DFT results

- KNaBa2Sr5Si16 (P1), no spin: r2SCAN meta-GGA average volume per atom 27.0 Å³ per atom
- zinc-blende BP (F-43m): r²SCANh average volume per atom 11.6 Å³ per atom; vs experiment: volume = 11.77 Å³/atom (diffraction)
- NaBaWMoO6 (F-43m): r²SCAN+U largest local moment 1.60 Bohr magnetons, μ0M 0.00 T, FM stabilisation energy against the most favourable competing order -98 meV per magnetic atom
- SnIr2O7 (C222_1): r²SCAN+rVV10 (remark: the magnetic order is undecided) largest local moment 0.36 Bohr magnetons, μ0M 0.07 T, magnitude of the spin polarization at the Fermi level 15 %, FM stabilisation energy against the most favourable competing order -7 meV per magnetic atom
- Sr3AuPO2 (P6_3/mmc): r2SCAN meta-GGA crystallographic density Dx 6.12 g/cm³, E_hull (compound itself excluded from the hull) 195 meV atom⁻¹, energy of cohesion 4.51 eV per atom, DOS at the Fermi level 0.17 per eV per atom
- ScWGe2 (I4/mmm): r2SCAN meta-GGA average volume per atom 16.5 Å³ per atom
- MgScSbO5 (Cmc2_1): r²SCAN+rVV10 average volume per atom 12.6 Å³ per atom
- HfTi4As3 (Pnma): r2SCAN meta-GGA shear elastic modulus 62 GPa, Young modulus 163 GPa